Computed values

formula & space group & case & theory & result & experiment \\
\hline
tetragonal ordered Cd$_{0.5}$Zn$_{0.5}$Se & P-4m2 & uniaxial strain ε = -1% along [001] & PBE+D3 & calculated band gap E$_{g}$ 0.80 eV & unstrained Cd0.5Zn0.5Se (alloy, F-43m): band gap 2.1 eV (experimental value quoted from Adachi's 2009 compilation) \\
face-centered cubic Rh & - & - & MACE-MPA-0 (machine-learned potential) & cell volume per atom 14.1 Å^3/atom & volume 13.75 Å³/atom (diffraction) \\